η-AuSn4 (Ccce)
functional: PBE
E_f: -0.1 eV/atom
experiment: AuSn4 (Aea2): formation enthalpy = -39.5 kJ/mol (by solution calorimetry)

Mn2RhCo (Fm-3m)
functional: LDA
electronic DOS in a window of about ±0.4 eV centered on the Fermi energy: 0.885 states/eV per atom
spin polarization near E_F: 55.62 %
largest atomic spin magnetic moment: 2.909 μ_B

Ba2TeSe (P4/nmm), 4 + 4 superlattice
functional: PBE
remark: doubtful
m_e*: 0.33 m_0

Cu2TlInSe2S2 (C2), superlattice with a 1 + 1 repeat
functional: PBE
theoretical band gap: 0.0 eV

tin selenide SnSe2, free-standing 2D crystal, two monolayers in the same orientation, selenium above selenium
functional: rev-vdW-DF2
theoretical band gap: 0.6 eV

CsRbCu2S4 (Amm2), 3 + 3 superlattice
functional: PBEsol
theoretical band gap: 0.8 eV

PdCo4 intermetallic (C2/m)
functional: optB86b-vdW
magnetization M: 1.4 μB per atom

rubidium potassium chloride RbKCl2 (P4/mmm), superlattice with a 3 + 3 repeat
functional: RPBE
cell volume per atom: 33 Å3/atom

barium strontium chloride BaSrCl4 (Pmmn), superlattice with a 2 + 2 repeat
functional: PBE
cell volume per atom: 31 Å3/atom

InPN2, free-standing 2D crystal, two monolayers in the same orientation, nitrogen above nitrogen
functional: PBE+D3
remark: doubtful
E_vac − E_F: 4.2 eV

indium gallium aluminum oxide InGa2AlO6 (R3)
functional: PBEsol
E_f: -2.1 eV/atom

TiSnSi2Ge4 (P-42m), superlattice with a 1 + 1 repeat
functional: LDA
remark: doubtful: it includes the strain energy of another functional's geometry
E_f: 0.2 eV/atom

tin sulfide SnS2, free-standing 2D crystal, bilayer, parallel stacking, S over Sn
functional: HSE06+D3(BJ)
theoretical band gap: 2.2 eV

aluminum gallium arsenide AlGaAs2 (P3m1), superlattice with a 2 + 2 repeat
functional: PBEsol
density ρ: 4.489 g/cm3
⟨d_NN⟩: 2.453 Å
a: 4.000 Å
lattice parameter c: 13.16 Å
average distance from Ga to its 4 nearest neighbors: 2.455 Å
average distance from Al to its 4 nearest neighbors: 2.456 Å

Pd2GeSi (Pmc21)
functional: MACE-MPA-0 (machine-learned potential)
E_f: -0.5 eV/atom

TaNbW2Ge2Si6 (Pc), superlattice with a 2 + 2 repeat
functional: PBEsol
theoretical band gap: 0.0 eV